Simulation summary

formula; space group; case; theory; remark; result; lab value
WMoRh₂; P4/mmm; -; r2SCAN; -; "lattice parameter along the a axis 2.731 angstrom; length of lattice vector c 7.806 angstrom; ρ_calc 13.85 g/cm^3; avg. NN distance rNN 2.731 angstrom"; -
CdGaAsS; R3m; -; PET-MAD-S 1.6 (machine-learned potential); -; mean atomic volume 24.0 Å3/atom; -
BaPtTe; P6̄m2; -; r2SCAN; -; enthalpy of formation -1.30 eV per atom; -
BaWS₄; I4₁/a; -; r²SCAN+SOC; -; mean atomic volume 28.8 Å3/atom; -
Ga₅P₂As₂Sb; R3m; (101̄0) plane strained biaxially by -0.5%; GFN1-xTB (tight binding); -; mean atomic volume 24.2 Å3/atom; -
YN; P6₃/mmc; -; PBEsol; doubtful; static εr 68.6; -
RbBiO₂; C2/c; -; r2SCAN; without LO-TO splitting; highest Γ-point phonon frequency 554 cm⁻¹; -
YAu₃Ge; P4mm; -; PBEsol; without LO-TO splitting; highest Γ-point phonon frequency 266 cm⁻¹; -
PbBiO₂F; P2₁/m; -; PBEsol; -; "G_Hill 17.20 GPa; Young's modulus E in the Hill approximation 46.67 GPa; Poisson's ratio (Hill) 0.356; polycrystalline longitudinal sound velocity 3.000 km s⁻¹; S-wave velocity of the polycrystalline material 1.417 km s⁻¹"; -
Rb₂CaThO₄; P2/m; (010) plane strained biaxially by +2.4%; PET-OMat-S (machine-learned potential); -; "strain energy Es 8.241 meV/atom; direction-averaged in-plane stress σip (positive for tension) 2.803 GPa"; -
HfIn₃N₄; Pm3̄m; (110) plane strained biaxially by -0.8%; GFN1-xTB (tight binding); -; lowest optical phonon frequency at Γ (imaginary shown as negative) -199.9 cm⁻¹; -
In₃GaTeS₃; Pm; -; r²SCAN+D3(BJ); -; "lowest optical phonon frequency at Γ (imaginary shown as negative) 41.75 cm⁻¹; relative permittivity εr (electronic contribution, averaged over directions) 10.02; zero-frequency electronic refractive index (directional average) 3.165"; -
BiNbO4; P2/c; -; HSE12s+SOC; -; mean atomic volume 13.0 Å3/atom; BiNbO4 (P-1): volume 13.55 Å³/atom (diffraction)
Lu₂NS; R3m; in the Sc₂NS lattice; r2SCAN; -; "basal-plane resistivity scaling figure of merit (ρ0λ) 12.42 10⁻¹⁶ Ω m²; ρ × λ parallel to the c axis 44.09 10⁻¹⁶ Ω m²"; -
AlIn₃GeO₈; Cm; in the AlGa₃GeO₈ lattice; HSE06; -; calculated bandgap 3.72 eV; -
W₂Ni₆MgZn₃; I4mm; -; MACE-MPA-0 (machine-learned potential); -; "G_Hill 66.34 GPa; Young's modulus E in the Hill approximation 173.8 GPa; highest zone-center phonon frequency of the computed cell 296.4 cm⁻¹; energy of mixing ΔE_mix (reference states: WNi₃Zn₂ and WNi₃Mg₂, both in space group P4/mmm) -6.392 meV/atom; Poisson's ratio (Hill) 0.310; polycrystalline longitudinal sound velocity 4.862 km s⁻¹"; -
Si4CGe3; Amm2; at 6 GPa; PBEsol; -; DOS within ~0.2 eV of EF 0.093 states/eV per atom; -
Sc₃Hf₂AlRh₆; Immm; -3.6% biaxial strain in (010), no Poisson relaxation; r2SCAN; -; "DOS within ~0.4 eV of EF 0.555 states/eV per atom; strain energy Es 50.74 meV/atom; direction-averaged in-plane stress σip (positive for tension) -14.79 GPa"; -
ScNi₆P₄; P6̄m2; -; SevenNet-l3i5 (machine-learned potential); -; "C44 43.07 GPa; Poisson's ratio (Hill) 0.383; polycrystalline longitudinal sound velocity 6.173 km s⁻¹; S-wave velocity of the polycrystalline material 2.689 km s⁻¹; Debye temperature (elastic) 394.6 K"; -
BaCa3Ge8; R32; -4.5% uniaxial strain along [0001]; PBEsol; -; lowest optical phonon frequency at Γ (imaginary shown as negative) -50.65 cm⁻¹; -
SrCaPt₂Ga₂; P3̄m1; -; MACE-MPA-0 (machine-learned potential); -; enthalpy of formation -0.86 eV per atom; -
ZrPt3B; Pm-3m; -; GAM; doubtful: the cell is unstable against strain in DFT; "G_Hill 27.82 GPa; Young's modulus E in the Hill approximation 79.78 GPa; C11 336.4 GPa; C12 133.4 GPa; C44 6.86 GPa; Poisson's ratio (Hill) 0.434"; -
LuSc2S3; P-3m1; -; WC+SOC; -; calculated bandgap 0.00 eV; -
VFe₄AlSi₂; R3̄m; (101̄0) plane strained biaxially by -2.25%; r2SCAN; -; mean atomic volume 10.3 Å3/atom; -